DFT results

When Cs₂LiLaF₆ (Fm3̄m) is calculated with PBE0@PBE, the calculated minimum direct band gap is 10.28 eV.
We ran DFT (r2SCAN) on Be₂YN₂Cl (P6̄m2) and found that its calculated minimum direct band gap is 2.049 eV.
In experiments on ZrTiO4 (alloy, Pbcn), the band gap is 3.65 eV (diffuse reflectance at room temperature). When ZrTiO₄ (zirconium titanate) (Cmmm) is calculated with hybrid DFT (HSE06), the calculated minimum direct band gap is 3.779 eV.
We ran DFT (r2SCAN) on Sr₂ZrTiO₆ (Amm2) and found that its calculated minimum direct band gap is 3.559 eV.
When Tl2In2IClBr2 (P4mm) (-2.4% uniaxial strain along [110]) is calculated with HSE06@PBE, the calculated minimum direct band gap is 2.012 eV.
We ran GW (G0W0@PBE) on GaAlN₂ (P4/mmm) ([001] axis strained uniaxially by -3%) and found that its calculated minimum direct band gap is 2.721 eV.
We ran DFT-PBEsol on YInGeSiO₇ (P1) (+2% isotropic strain within the (001) plane) and found that its calculated minimum direct band gap is 2.883 eV.
When BeCdZnSe3 (P3m1) is calculated with HSE06@PBE, the calculated minimum direct band gap is 2.093 eV.
Experiment gives GeSe (Pnma) a smallest direct gap of 1.15 eV (single crystal, room-temperature absorption). We ran r2SCAN+rVV10 on GeSe (germanium selenide) (P6₃mc) and found that its calculated minimum direct band gap is 1.282 eV.
When BaPbSn2O6 (P4/mmm) (+1.6% biaxial strain in the (001) plane) is calculated with DFT (LDA), the calculated minimum direct band gap is 1.081 eV.
We ran hybrid DFT (HSE06) on Zn₃S₂Se (P3m1) and found that its calculated minimum direct band gap is 2.777 eV.
We ran GW (G0W0@PBE) on PbTiO₃ (lead titanate) (P4mm) (+3.6% isotropic strain within the (100) plane) and found that its calculated minimum direct band gap is 3.733 eV.
When TiSn₃S₈ (R3̄m) is calculated with HSEsol, the calculated minimum direct band gap is 1.326 eV.
When Sc₂GaAlO₆ (Cm) is calculated with MS2, the calculated minimum direct band gap is 3.147 eV.
We ran DFT (r2SCAN) on Pb2TiSnO6 (Pmm2) (-0.5% uniaxial strain along [100]) and found that its calculated minimum direct band gap is 2.728 eV.
When Ba₃SrTa₂O₉ (P3̄m1) (+0.8% isotropic strain within the (112̄0) plane) is calculated with HSEsol, the calculated minimum direct band gap is 5.017 eV.